Calculated properties

compound; space group; case; functional; remark; theoretical E_g [eV]; expt.
SO₂; P4₂/mbc; -; HSE06+D3(BJ); -; 5.9; -
MgTe; F-43m; +1% uniaxial strain along [110]; TASK; -; 4.3; unstrained MgTe (F-43m): band gap = 3.6 eV
TeOF₂; P1; -; DD-r2SCANH; -; 5.6; -
scheelite HfGeO₄; -; (001)-plane biaxial strain: +2.4%; DD-RSH-CAM+SOC; -; 7.2; -
LuSc₃Zn₂In₂ intermetallic; I4mm; -; r2SCAN+D3(BJ)-ATM; -; 0.0; -
AlB2Sb3; P3m1; -; WC; -; 0.0; -
platinum sulfide PtS₂; R3̄m; (0001)-plane biaxial strain: -2.4%; GFN1-xTB (tight binding); doubtful: it relaxed to a cell whose proportions differ from the given one's by over 8%; 0.0; unstrained PtS2 (P-3m1): band gap = 0.95 eV (layer-type structure)
3R-MoS₂; -; [11̄00]–[0001] shear strain: +2.4%; RS-DDH; -; 1.4; -
beryllium mercury zinc telluride BeHg₂ZnTe₄; R3m; ε_biax = +2.4% in the (101̄0) plane, all other strains zero; GW (G₀W₀@r2SCAN); -; 0.6; -
Cr3Si-type Nb₃Pt; -; -; r2SCAN+rVV10; -; 0.0; band gap = 0 eV (A15, a metal, no gap)
scandium indium sulfide ScInS₃; P2₁/m; +1.5% [010] uniaxial strain, lateral dimensions fixed; DD-RSH-CAM; -; 3.4; -
Fe5Ga; C2/m; +2.4% uniaxial strain along [010]; HSE06; -; 0.0; -